Computed values

Task: estimate the HSE06 result for La<sub>2</sub>NiSi [#160] (remark: doubtful: it relaxed to a cell whose proportions differ from the given one's by over 8%).
Answer: mean atomic volume 28.3 A^3/atom

Q: What does OFR2 give for TaIr2Cu [I4/mmm]?
A: The mean atomic volume is 14.3 A^3/atom.

Q: What does r2SCAN give for Sr<sub>2</sub>AuBi [#225]?
A: The mean atomic volume is 31.7 A^3/atom.

Task: estimate the MS-PBEl result for Mg<sub>2</sub>Y<sub>3</sub>In [#164].
Answer: mean atomic volume 27.3 A^3/atom

Task: estimate the rVV10 result for Tl<sub>2</sub>Ga<sub>2</sub>S<sub>3</sub>Te [#156].
Answer: mean atomic volume 28.1 A^3/atom

Q: What does WC give for antiperovskite La<sub>3</sub>SnN?
A: The mean atomic volume is 25.8 A^3/atom.

Task: estimate the BEEF-vdW result for CaFeC [P4/nmm].
Answer: mean atomic volume 16.3 A^3/atom

Task: estimate the HSE06 result for LiRbNa2S2 [P4mm].
Answer: mean atomic volume 25.4 A^3/atom

Task: estimate the r2SCAN+rVV10 result for Ni<sub>2</sub>C [#58].
Answer: mean atomic volume 9.3 A^3/atom

Task: estimate the r2SCAN result for Y<sub>2</sub>CoPtB [#123].
Answer: mean atomic volume 18.4 A^3/atom

Task: estimate the GFN1-xTB (tight binding) result for InGa<sub>3</sub>P<sub>2</sub>As<sub>2</sub> [#156] (at 4 GPa).
Answer: mean atomic volume 22.4 A^3/atom

Task: estimate the Stillinger-Weber (force field) result for CdHgZn<sub>2</sub>Se<sub>4</sub> [#156] (at 2 GPa).
Answer: mean atomic volume 24.4 A^3/atom

Task: estimate the r2SCAN result for CuSi<sub>2</sub>P<sub>3</sub> [#44].
Answer: mean atomic volume 17.8 A^3/atom

Q: What does r2SCAN give for Ta4NbW [C2/m] (-1.6% biaxial strain in the (010) plane)?
A: The mean atomic volume is 17.4 A^3/atom.

Task: estimate the PBEsol result for CdHgO<sub>2</sub> [#166].
Answer: mean atomic volume 16.5 A^3/atom
Experiment gives CdHgO2 (C2/m) a volume of 15.04 Å³/atom (diffraction).

Q: What does Stillinger-Weber (force field) give for CdZn<sub>4</sub>Se<sub>3</sub>Te<sub>2</sub> [#160]?
A: The mean atomic volume is 25.8 A^3/atom.

Q: What does PET-OMat-S (machine-learned potential) give for HfZrAg [#107]?
A: The mean atomic volume is 21.1 A^3/atom.

Q: What does rMS-RPBEl give for Ti<sub>2</sub>TaC<sub>3</sub> [#71]?
A: The mean atomic volume is 10.5 A^3/atom.

Task: estimate the PBEsol result for MoRu<sub>2</sub>Ni [#187] (at 3 GPa).
Answer: mean atomic volume 13.1 A^3/atom

Task: estimate the r2SCAN+D3(BJ) result for titanium ditelluride (TiTe<sub>2</sub>) [#160].
Answer: mean atomic volume 27.6 A^3/atom
Measurements on TiTe2 (P-3m1) find a volume of 26.76 Å³/atom (diffraction).

Task: estimate the r2SCAN result for ErPt<sub>5</sub> [#191].
Answer: mean atomic volume 18.0 A^3/atom

Task: estimate the HSE06 result for HfAuCu<sub>4</sub> [#216] (-1% biaxial strain in the (001) plane).
Answer: mean atomic volume 13.8 A^3/atom

Task: estimate the LDA result for BaPtZnIn [#160] (+1.5% uniaxial strain along [0001]).
Answer: mean atomic volume 25.2 A^3/atom

Q: What does MS1 give for hafnium monosulfide (HfS) [#109]?
A: The mean atomic volume is 16.9 A^3/atom.

Task: estimate the PBEsol result for Hf<sub>3</sub>GeSn<sub>2</sub> [#156].
Answer: mean atomic volume 24.1 A^3/atom

Task: estimate the PBEsol result for CdO [I4/m] (+3.6% uniaxial strain along [100]).
Answer: mean atomic volume 19.1 A^3/atom
In experiments on unstrained CdO (Fm-3m), the volume is 12.95 Å³/atom (diffraction).

Q: What does LDA give for cubic strontium fluoride [#225] (started as Pnma)?
A: The mean atomic volume is 15.2 A^3/atom.
In experiments on SrF2 (Fm-3m), the volume is 16.26 Å³/atom (diffraction).

Q: What does LDA give for InSnSb [#216]?
A: The mean atomic volume is 30.8 A^3/atom.

Task: estimate the MS1 result for HfMo<sub>2</sub>Si<sub>6</sub> [#21].
Answer: mean atomic volume 14.1 A^3/atom

Task: estimate the PBEsol result for GeSi<sub>6</sub>C [#160] (+0.8% uniaxial strain along [1-100]).
Answer: mean atomic volume 18.1 A^3/atom

Q: What does MACE-MPA-0 (machine-learned potential) give for Mg6CdZnO8 [P4/mmm]?
A: The mean atomic volume is 10.4 A^3/atom.

Q: What does B1WC give for HgPb<sub>3</sub>Se<sub>3</sub>Te [#160] (at 6 GPa)?
A: The mean atomic volume is 24.2 A^3/atom.